First-principles data

| crystal | symmetry | system | experimental value | theory | remark | result |
|---|---|---|---|---|---|---|
| CsLiSeO₄ | F4̄3m, No. 216 | - | - | DFT-PBEsol | doubtful | hole mass (harmonic mean over directions) 2.732 m_e |
| gallium vanadate | Cmcm, No. 63 | - | - | DFT-PBEsol | - | energy of formation -2.20 eV/atom |
| AlB4N5 | R3m | +0.5% biaxial strain in the (0001) plane | - | DFT-PBEsol | without LO-TO splitting | top optical phonon 1242 cm-1 |
| Sc₆TaSbO₂ | Fm3̄m, No. 225 | same cell size and shape as Sc₆TaNbO₂ | - | DFT-PBEsol | - | lowest optical phonon at the zone centre (negative if imaginary) 76.32 cm⁻¹ |
| Al5P3As2 | Imm2 | - | - | DFT-r2SCAN | without LO-TO splitting | top optical phonon 447 cm-1 |
| RbKCa₂Sb₂ | P4mm, No. 99 | - | - | PET-OMat-S (machine-learned potential) | without LO-TO splitting | top optical phonon 191 cm-1 |
| In₄BP₄Sb | R3m, No. 160 | external pressure of 3 GPa | - | HSE12 | - | computed band gap 0.00 eV |
| strontium oxide | P6₃/mmc, No. 194 | - | SrO (Fm-3m): band gap = 5.7 eV | DFT-PBEsol | doubtful: two programs disagree under PBEsol | computed band gap 2.95 eV |
| Ta₂WO₈ | Cm, No. 8 | (001) in-plane biaxial strain of +2.25% | - | DFT-HSE06 | without LO-TO splitting | top optical phonon 929 cm-1 |
| aluminum nitride | P4₂/mnm, No. 136 | uniaxial strain ε = +1.5% along [110] | unstrained AlN (P63mc): band gap = 6.28 eV | DFT-HSE06 | - | computed band gap 5.16 eV |
| TaOI₂ | C2/m, No. 12 | - | - | HSE06+D3 | - | mean distance from Ta to its 2 nearest neighbours 1.932 Å |
| Ru₂Ni | P3̄m1, No. 164 | (0001) in-plane biaxial strain of +2.4% | - | PET-OMat-S (machine-learned potential) | - | energy relative to the unstrained cell 23.84 meV/atom; mean in-plane stress, positive in tension 11.52 GPa |
| ZrSnO₄ | Cmmm, No. 65 | external pressure of 2 GPa | - | GW (G₀W₀@PBE) | - | computed smallest direct gap 3.888 eV |
| GaAl₂P₂As | I4̄m2, No. 119 | +4.5% axial strain along [110] at fixed cross-section | - | M08-HX | - | computed band gap 4.03 eV |
| BaSr2Mg2As4 | C2/m | - | - | DFT-PBEsol | - | bulk modulus 46 GPa |
| PbCdSnS₃ | P3m1, No. 156 | biaxially strained by +1.5% in the (0001) plane, cell otherwise fixed | - | DFT-r2SCAN | - | energy relative to the unstrained cell 4.635 meV/atom; mean in-plane stress, positive in tension 2.049 GPa |
| Zr₂CuZn | P4/mmm, No. 123 | - | - | mBEEF | - | volume 17.8 Å³/atom |
| YBrCl2 | P1 | - | - | r2SCAN+D3(BJ)-ATM | - | volume 32.2 Å³/atom |
| Cs₂SrMg₂S₄ | C2/m, No. 12 | - | - | r2SCAN+D3(BJ)-ATM | - | lowest optical phonon at the zone centre (negative if imaginary) 41.09 cm⁻¹; mean electronic relative permittivity 3.664; long-wavelength refractive index (mean over directions) 1.914 |
| AuCu5Al2 | I4/mmm | - | - | MACE-MPA-0 (machine-learned potential) | - | lowest optical phonon at the zone centre (negative if imaginary) 72.61 cm⁻¹ |
| β-lead dioxide | - | uniaxial strain ε = -0.75% along [100] | - | DFT-PBEsol | - | energy relative to the unstrained cell 0.131 meV/atom; uniaxial stress, positive in tension -0.405 GPa |
| Ba₂Sr₂AsSe₂I | P2/m, No. 10 | - | - | rev-vdW-DF2 | - | bulk modulus 35 GPa |
| lanthanum trialuminide | Pm3̄m, No. 221 | - | - | optB86b-vdW | - | energy relative to the P63/mmc structure 143.4 meV/atom |
| Ca₃Mg₃Zn₂ | P6̄2m, No. 189 | - | - | DFT-r2SCAN | - | energy of formation -0.12 eV/atom |